Calculated properties

crystal	symmetry	system	method	result	measured
AgAlSiO$_{4}$	I$\bar{4}$, #82	-	DFT (PBE)	average volume per atom 13.9 Å³ per atom	-
beta-beryllium oxide	-	-	r2SCAN meta-GGA	D$_{calc}$ 2.91 g/cm3; energy relative to competing phases 15 meV atom⁻¹	density = 2.69 g/cm³ (beta, tetragonal)
yttrium bromide	P6$_{3}$/mmc, #194	-	r²SCAN+D4	formation enthalpy -2.06 eV/atom	YBr3 (R-3): formation enthalpy = -845.6 kJ/mol (298 K, solution calorimetry in 4 N HX)
Li$_{2}$ZrV$_{2}$O$_{5}$	C2/c, #15	transition: Néel	r²SCAN linear response	paramagnetic Curie temperature θ$_{p}$ from linear-response theory -1134 K	-
CsRbZrF$_{6}$	F$\bar{4}$3m, #216	-	DD-r²SCANH with spin-orbit coupling	DD-r²SCANH direct–fundamental gap difference E$_{g}$,dir − E$_{g}$ 0.00 eV	-
Cs$_{4}$BiBr$_{3}$	C2/m, #12	-	HSE06+D3	formation enthalpy -1.59 eV/atom	-
LiErNiSi	F-43m	-	a learned potential, which relaxed it where DFT didn't	average atomic volume at the MLIP-relaxed geometry 14.66 Å³ per atom; energy of formation from structural optimisation using only a machine-learning force field -0.553 eV/atom; energy above hull after MLIP-only relaxation 87 meV atom⁻¹	-
tin selenide	P4$_{1}$2$_{1}$2, #92	-	r2SCAN meta-GGA	formation enthalpy -0.44 eV/atom	SnSe (Pnma): formation enthalpy = -88.6 kJ/mol
CsMgP	P4/nmm, #129	-	HSE06 hybrid DFT	calculated lowest direct bandgap 2.12 eV; D$_{calc}$ 3.55 g/cm3	-
Na$_{5}$LuO$_{4}$	C2, #5	-	r2SCAN meta-GGA	D$_{calc}$ 3.85 g/cm3; energy relative to competing phases 82 meV atom⁻¹; atomization energy per atom 4.06 eV/atom	-
LaBiMoO$_{6}$	Pcca, #54	-	r²SCAN+U	D$_{calc}$ 6.83 g/cm3; energy relative to competing phases 13 meV atom⁻¹	-
ScPtAu	I4mm	-	r2SCAN meta-GGA	magnetic moment 0.00 μB/atom	-